Within r2SCAN meta-GGA, the (120) surface plane of hafnium zirconium phosphide HfZr2P [#86] is found to have a surface energy per unit area of 1.92 J/m2.
the thallium osmium oxide Tl2OsO5 [#176] was studied in r2SCAN meta-GGA, where its compression modulus equals 27 GPa.
Within r2SCAN+rVV10, AlSi12C12NH [#156] is found to have an energy cost of exfoliation per unit area (ΔE_exf) of 25.8 meV/Å^2, a depth of the highest occupied state below the vacuum level in an isolated layer of 4.19 eV, an areal magnetization of an isolated monolayer of 0 μB per nm², a calculated bandgap difference ΔE_g (isolated layer minus bulk crystal) of -0.81 eV and a vacuum potential step across an isolated monolayer of 3.74 eV.
the rubidium potassium oxide RbKO [#216] was studied in the study of doping limits (r2SCAN, against HSE06's band edges), where its E_C − E_F at the n-type doping limit equals 0.75 eV.
Within r2SCAN meta-GGA, InPO4(110) [#62] is found to have an E_vac − E_VBM of 7.54 eV.
Within r2SCAN+U, the (001) surface plane of nickel vanadium oxide NiV2O6 [#12] is found to have a surface energy per unit area of 0.48 J/m2.
the magnesium nickel arsenide Mg3Ni20As6 [#225] was studied in r2SCAN meta-GGA, where its G-modulus equals 45 GPa and its Young's modulus of elasticity equals 122 GPa.
the rubidium sodium indium arsenide Rb2NaInAs2 [#72] was studied in HSE06 hybrid DFT, where its calculated band gap equals 1.34 eV.
Ta2HfON4 [#63] was studied in HSE06 hybrid DFT, where its E_f equals -1.67 eV atom⁻¹.
A neutral tellurium vacancy defect in Cd4Ca7Sb4Te5 [#164] (Te-rich) was studied in r2SCAN+rVV10, where its formation energy E_f equals 4.68 eV.
Within HSE06 hybrid DFT, the magnesium zinc beryllium oxide MgZn2BeO4 [#121] is found to have a calculated min. direct gap of 3.98 eV.
the yttrium rhodium molybdenum oxide YRhMoO6 [#163] was studied in HSE06 hybrid DFT, where its calculated min. direct gap equals 2.55 eV.
the barium niobium oxide BaNb2O6 [#60] was studied in HSE06 hybrid DFT, where its calculated min. direct gap equals 5.05 eV, its calculated SOC-corrected band gap equals 5.05 eV, its calculated density equals 5.24 g cm⁻³ and its formation energy ΔE_cp relative to the most competing phases equals 36 meV atom⁻¹. Experiment gives BaNb2O6 (C2221) a band gap of 3.84 eV (powder, diffuse reflectance) and a band gap of 3.77 eV (powder, diffuse reflectance). Experiment gives BaNb2O6 (orthorhombic) a density of 5.44 g/cm³ (298 K).
Al3CuPN5 [#20] was studied in DD-r2SCANH with spin-orbit coupling, where its calculated band gap equals 3.56 eV.
the lead titanium tungsten oxide Pb18Ti5WO36 [#8] (no spin) was studied in r2SCAN+rVV10, where its calculated density equals 8.36 g cm⁻³ and its atomization energy per atom equals 4.93 eV atom⁻¹.
Within r2SCAN+rVV10, Na3AsSe3(100) [#198] is found to have an E_vac − E_VBM of 4.91 eV.